Simulation summary

Within PET-OMat-S (machine-learned potential), Hf3ZrN4 [C2/m] (-1.5% uniaxial strain along [010]) is found to have an average volume per atom of 11.7 Å³/atom.
half-Heusler LiMgP [F-43m] (+1% uniaxial strain along [110]) was studied in PBEsol, where its ε<sub>s</sub> equals 11.6.
Hf2TiNbN4 [Pmmm] (+2% biaxial strain in the (100) plane, other dimensions held) was studied in RPBE, where its D(E) averaged from about 0.2 eV below to about 0.2 eV above E<sub>F</sub> equals 0.408 states/eV per atom.
RhIrO4 [Cmmm] (+1.12% shear strain between [100] and [001]) was studied in LAK, where its theoretical band gap equals 0.00 eV.
Within PET-OMAD-S (machine-learned potential), TaVN2 [P-6m2] is found to have a frequency of the lowest Γ-point optical mode (negative values denote imaginary frequencies) of 213.6 1/cm.
AgCu<sub>3</sub>InBi [P-6m2, No. 187] was studied in PET-OMat-S (machine-learned potential), where its frequency of the lowest Γ-point optical mode (negative values denote imaginary frequencies) equals -51.28 1/cm.
TiTa3Co8 [P3m1] (+0.75% uniaxial strain along [0001]) was studied in LDA, where its D(E) averaged from about 0.4 eV below to about 0.4 eV above E<sub>F</sub> equals 1.392 states/eV per atom, its energy relative to the unstrained structure equals 0.673 meV/atom and its uniaxial tensile stress (negative in compression) equals 2.764 GPa.
Be<sub>3</sub>Zn<sub>3</sub>S<sub>4</sub>Se<sub>2</sub> [Cm, No. 8] (-0.5% uniaxial strain parallel to [001]) was studied in PBE, where its theoretical min. direct gap equals 2.873 eV.
Within WC, PdLi3 [Pm-3m] (remark: doubtful) is found to have an avg. Fermi velocity v<sub>F</sub> of 7.544 10⁵ m/s.
Within PBEsol, R-diniobium pentoxide (+2% uniaxial strain parallel to [100]) is found to have a longest Nb bond length in the first coordination shell of 2.231 Å and an average Poisson strain of -0.684 %.
Cs2IBr [Fm-3m] (-0.8% biaxial strain in the (001) plane) was studied in PBEsol0, where its theoretical band gap equals 5.86 eV.
Na2Zn2SiSe [P4mm] (+3% biaxial strain in the (001) plane) was studied in HSE06@PBE, where its theoretical band gap equals 0.75 eV.
Within HSE06@PBE, ordered SrHf<sub>0.5</sub>Zr<sub>0.5</sub>O<sub>3</sub> [P4/mcc, No. 124] is found to have a theoretical band gap of 5.74 eV.
Within PBEsol, MgZn<sub>5</sub>O<sub>6</sub> [P31m, No. 157] is found to have a theoretical band gap of 1.09 eV.
Within PBE, Li<sub>4</sub>H<sub>3</sub>O<sub>3</sub>Cl [P2<sub>1</sub>/m, No. 11] is found to have a frequency of the lowest Γ-point optical mode (negative values denote imaginary frequencies) of 95.28 1/cm, a mean clamped-ion dielectric constant of 2.308 and an orientationally averaged refractive index in the long-wavelength limit of 1.519.
Within PBE, ordered Ge<sub>1.5</sub>Si<sub>1.5</sub>N<sub>4</sub> [Pm, No. 6] (+3% uniaxial strain parallel to [100]) is found to have a lattice parameter a of 8.102 Å, a length of lattice vector b of 3.004 Å, a c-axis length of 7.876 Å, a ρ of 4.175 g/cc, a ⟨d<sub>NN</sub>⟩ of 1.776 Å and a d<sub>min</sub>(Si–first shell) of 1.739 Å.
In the lab, GeZrO4 (I41/a) shows a volume of 10.41 Å³/atom (diffraction). Within MACE-MPA-0 (machine-learned potential), GeZrO4 [P4/nbm] is found to have an average volume per atom of 10.7 Å³/atom.
Within MACE-MPA-0 (machine-learned potential), A15 V<sub>3</sub>Pb is found to have an enthalpy of formation of 0.24 eV atom⁻¹.
Within HSE06@PBE, NaMgHBr<sub>2</sub> [Pmmm, No. 47] is found to have a theoretical band gap of 4.77 eV.
Within SevenNet-l3i5 (machine-learned potential), ordered PbZr<sub>0.5</sub>Hf<sub>0.5</sub>O<sub>3</sub> [P4mm, No. 99] (remark: without LO-TO splitting) is found to have an ω<sub>max</sub>(Γ) of 716 1/cm.
Experiment gives TaCo2 (P63/mmc) a = 4.797, c = 7.827 Å (α, MgZn2 type, X-ray diffraction). Experiment gives TaCo2 (α, MgZn2 type, P63/mmc) a density of 12.73 g/cm³ (X-ray density, X-ray diffraction). C14 TaCo2 [P63/mmc] was studied in PBEsol, where its lattice parameter a equals 4.705 Å, its c-axis length equals 7.678 Å, its ρ equals 13.48 g/cc and its ⟨d<sub>NN</sub>⟩ equals 2.476 Å.
Within PBE+rVV10L, α′-CoFe (remark: doubtful: it includes the strain energy of another functional's geometry) is found to have an enthalpy of formation of -0.05 eV atom⁻¹.
Ba2OsInO6 [Fm-3m] was studied in PBEsol (remark: not the ground state), where its net spin moment equals 0.30 μB/atom.
Within r2SCAN, ZrMo5N6 [C2/m] (+0.8% biaxial strain in the (001) plane) is found to have an average volume per atom of 10.5 Å³/atom.